| Crystal | Symmetry | System | Method | Remark | top zone-centre optical mode [cm-1] | observed |
|---|---|---|---|---|---|---|
| InGaAsBi | Pmm2 | - | DFT (PBE) | without LO-TO splitting | 199 | - |
| NaLiAl2O4 | C2/m | +2.4% shear, axes [001] and [010] | SevenNet-l3i5+D3(BJ) (machine-learned potential) | without LO-TO splitting | 688 | - |
| InGaPAs | R3m | - | DFT (PBEsol) | without LO-TO splitting | 315 | - |
| CaF2 | Fm-3m | - | r2SCAN meta-GGA | without LO-TO splitting | 328 | highest zone-centre phonon = 320 cm⁻¹ (fluorite, Raman spectroscopy) |
| CdBe3SeTe3 | Pmm2 | - | DFT (PBEsol) | without LO-TO splitting | 515 | - |
| CoNi3GeSi3 | Pm | - | MACE-MPA-0 (machine-learned potential) | without LO-TO splitting | 363 | - |
| B2PN | P-4m2 | - | DFT-LDA | without LO-TO splitting | 917 | - |
| Al2PAs | R3m | - | DFT (PBE) | without LO-TO splitting | 408 | - |
| KZnP | P6_3/mmc | +2% (0001) biaxial strain | PBE+D4 | without LO-TO splitting | 305 | - |
| PtAg3Sn4 | P2/m | - | PET-OMAD-S (machine-learned potential) | without LO-TO splitting | 199 | - |
| hcp Pd | P6_3/mmc | - | DFT (PBE) | without LO-TO splitting | 205 | - |
| Hf2SnSiO8 | I-4m2 | - | DFT-LDA | without LO-TO splitting | 963 | - |